1. WSnC2 (space group P3m1): DFT-PBEsol volume 14 Å³/atom
2. magnesium metastannate (space group R32): MACE-MPA-0 (machine-learned potential) volume 12 Å³/atom
3. MgZnSSe (space group P3m1): DFT (LDA) volume 22 Å³/atom
4. TaW2 (space group Fmmm), +1.2% uniaxial strain along [001]: EAM (force field) volume 17 Å³/atom
5. O3-NaRhO2: MACE-MPA-0+D3(BJ) (machine-learned potential) volume 11 Å³/atom; vs measured: volume = 10.75 Å³/atom (diffraction)
6. η-Cu2In (space group P63/mmc): DFT-PBEsol volume 15 Å³/atom
7. CoPtCu2 (space group Cmmm): EAM (force field) volume 12 Å³/atom
8. Fe3Co3O8 (space group R-3m): DFT-PBEsol volume 10 Å³/atom
9. CoAg (space group R-3m), no spin: DFT-PBEsol volume 13 Å³/atom
10. argutite (germania), at 15 GPa: DFT-PBE volume 9 Å³/atom; vs measured: GeO2 (P42/mnm) at ambient pressure: volume = 9.23 Å³/atom (diffraction)
11. HfSnO4 (space group P-4m2): MACE-MPA-0 (machine-learned potential) volume 12 Å³/atom
12. Mn6RuPd (space group P-6m2): DFT-PBEsol volume 11 Å³/atom
13. WC-type vanadium mononitride (space group P-6m2), +3% uniaxial strain along [1-100]: GFN1-xTB (tight binding) volume 8 Å³/atom; vs measured: unstrained VN (Fm-3m): volume = 8.77 Å³/atom (diffraction)
14. potassium hexafluorocobaltate(III) (space group Fm-3m): DFT-PBEsol volume 17 Å³/atom
15. β-lithium antimonide: MACE-MPA-0 (machine-learned potential) volume 18 Å³/atom; vs measured: volume = 17.75 Å³/atom (diffraction)
16. Hf2P (space group P-62m), -1.5% biaxial strain in the (0001) plane: DFT-r2SCAN volume 17 Å³/atom
17. NbSiO4 (space group Cmmm): DFT (LDA) volume 9 Å³/atom
18. ZrTi2SnS8 (space group C2/m), +3% uniaxial strain along [100]: GFN1-xTB (tight binding) (remark: doubtful: it relaxed to a cell whose proportions differ from the given one's by over 8%) volume 18 Å³/atom
19. ZrWGe2Si2 (space group Amm2): DFT-r2SCAN volume 16 Å³/atom
20. PdNi (space group R-3m), -0.5% uniaxial strain along [11-20]: MEAM (force field) volume 13 Å³/atom
21. ordered Sc0.75Ga0.25N (space group Pm): DFT-PBE volume 13 Å³/atom
22. L12 Fe3Pt (space group Pm-3m): SevenNet-l3i5 (machine-learned potential) volume 13 Å³/atom; vs measured: volume = 14.49 Å³/atom (diffraction)
23. GeSi2 (space group I-4m2): GFN1-xTB (tight binding) volume 23 Å³/atom
24. Cd5HgSe3Te3 (space group Cm), +0.5% uniaxial strain along [100]: CHGNet 0.3.0 (machine-learned potential) volume 33 Å³/atom
25. CSi2 (space group Imma): GFN1-xTB (tight binding) (remark: doubtful: it relaxed to a cell whose proportions differ from the given one's by over 8%) volume 14 Å³/atom
26. RuCo (space group R-3m): SevenNet-l3i5 (machine-learned potential) (remark: not the ground state) volume 12 Å³/atom
27. Sc2AlN3 (space group Immm): DFT (LDA) volume 10 Å³/atom
28. lutetium tantalate (space group P2/c), +1.5% biaxial strain in the (001) plane: DFT-PBE volume 13 Å³/atom; vs measured: unstrained LuTaO4 (P2/c): volume = 11.92 Å³/atom (diffraction)
29. ordered Sn0.1Si0.4Ge0.5 (space group R3m), +0.8% uniaxial strain along [0001]: GFN1-xTB (tight binding) volume 24 Å³/atom
30. CrFe2 (space group Fmmm), +1% biaxial strain in the (001) plane: SevenNet-l3i5 (machine-learned potential) (remark: doubtful: it relaxed to a cell whose proportions differ from the given one's by over 8%) volume 11 Å³/atom
31. Ba2ZrNbO6 (space group P4/mmm): SevenNet-0 (machine-learned potential) volume 15 Å³/atom
32. In2GaAsSb2 (space group P3m1), at 3 GPa: PET-OMat-S+D3(BJ) (machine-learned potential) volume 29 Å³/atom